Calculated properties

Q: What does HSE06@PBE give for CuPt-type In0.5Al0.5P?
A: The computed band gap is 2.06 eV.
As measured, In0.5Al0.5P (alloy, F-43m) has a smallest direct gap of 2.69 eV (film, 5 K).

Q: What does DFT (r2SCAN) give for hcp Mg (P63/mmc) (at 6 GPa)?
A: The density of states within about 0.2 eV of the Fermi level is 0.336 states/eV per atom, the mean Fermi velocity is 9.848 10⁵ m/s, the Drude plasma energy (mean over directions) is 7.279 eV, the Drude plasma energy (in the basal plane) is 7.109 eV, the Drude plasma energy (along c) is 7.609 eV and the resistivity times mean free path, ρλ (mean over directions) is 10.39 10⁻¹⁶ Ω m².